Formula, measured, Functional, Result
chalcopyrite AgAlSe₂, a = 5.968 Å, rVV10, lattice constant a 6.071 Å; lattice constant c 11.108 Å
full-Heusler Co₂FeGe, a = 5.738 Å (298 K), GGA-PBE, lattice constant a 5.738 Å